Task: estimate the G0W0 from HSE06 result for antifluorite dipotassium selenide (on the r2SCAN+rVV10 structure).
Answer: calculated band gap 4.3 eV

Task: estimate the rev-vdW-DF2 result for MgO (Fm-3m).
Answer: isotropic shear modulus 125 GPa, isotropic Young's modulus 295 GPa, isotropic Poisson's ratio 0.182, elastic constant C11 287 GPa, elastic constant C12 88.6 GPa and elastic constant C13 88.6 GPa
Experiment gives it a shear modulus of 130.8 GPa, a Young's modulus of 300 GPa (298 K), a Poisson's ratio of 0.18 (295 K, Voigt-Reuss-Hill average of measured elastic constants), a C11 of 299 GPa (rock salt, single crystal, 300 K, rectangular parallelepiped resonance) and a C12 of 96.4 GPa (cubic, single crystal).

Task: estimate the hybrid DFT (HSE06) result for magnetite (ferrosoferric oxide) (Fd-3m).
Answer: spin moment of Fe 3.99 μB
Experiment gives it an ordered moment of 3.7 μB (powder, for Fe, 298 K, B (octahedral) site, room temperature uncertain).

Q: What does LAK give for GdCd4O(BO3)3 (Cm)?
A: The magnetic moment is 0.4 μB per atom.

Q: What does PET-MAD (a learned potential that was trained on r2SCAN), at its own relaxed structure and not DFT's give for magnesium aluminium oxide spinel?
A: The formation energy is -3.3 eV per atom.
In the lab, it shows a formation enthalpy of -2299.1 kJ/mol, or -3.4041 eV/atom (298.15 K, oxide melt solution calorimetry).

Q: What does r2SCAN with spin-orbit coupling give for wurtzite MgTe (P63mc) (on the r2SCAN+rVV10 structure)?
A: The calculated least direct gap is 2.96 eV.
When MgTe (P63mc) is measured, the band gap is 3.49 eV (β, wurtzite, direct).

Task: estimate the vdW-DF2 result for C15 Al2Ca.
Answer: formation energy -0.4 eV per atom
When it is measured, the formation enthalpy is -100 kJ/mol.

Q: What does vdW-DF2 give for orthorhombic perovskite strontium hafnium oxide (Pnma)?
A: The lattice constant a is 5.924 Å, the lattice constant b is 8.334 Å and the lattice constant c is 5.882 Å.
In experiments on it, a = 4.069 Å (perovskite, pseudocubic one-formula cell, on the paper's own axes).

Task: estimate the r2SCAN+D3 result for bcc elemental barium.
Answer: bulk modulus 9 GPa
In the lab, it shows a bulk modulus of 9.6 GPa (bcc).

Task: estimate the rev-vdW-DF2 result for A15 IrV3 (Pm-3n).
Answer: lattice constant a 4.756 Å
Experiment gives it a = 4.786 Å (diffraction).

Q: What does DFT (r2SCAN) give for rubidium iron molybdate (P-3m1) (remark: without LO-TO splitting)?
A: The highest zone-center phonon is 974 cm⁻¹.

Task: estimate the DFT-PBE result for Rb(H2SeO3)(HSeO3) (P212121).
Answer: calculated least direct gap 4.27 eV
Experimentally, Rb(H2SeO3)(HSeO3) (P212121) has an optical gap of 4.84 eV (single crystal, 293 K, optical absorption edge).

Task: estimate the r2SCAN, Reuss's bound, as under hydrostatic pressure result for lead bromide fluoride (P4/nmm).
Answer: bulk modulus 34 GPa

Q: What does DFT (r2SCAN) give for Heusler Ni2TiGa (Fm-3m)?
A: The cohesive energy is 4.76 eV per atom.

Q: What does LAK give for monoclinic boron trisulfide?
A: The calculated least direct gap is 2.79 eV.

Q: What does r2SCAN0 give for lithium ferrophosphate (Pnma) (remark: in its own antiferromagnetic order)?
A: The magnetic moment is 0.0 μB per atom.
Measurements on it find a saturation moment per atom of 0.6286 μB (orthorhombic olivine, single crystal, in a saturating field, 5 K, pulsed-field magnetization).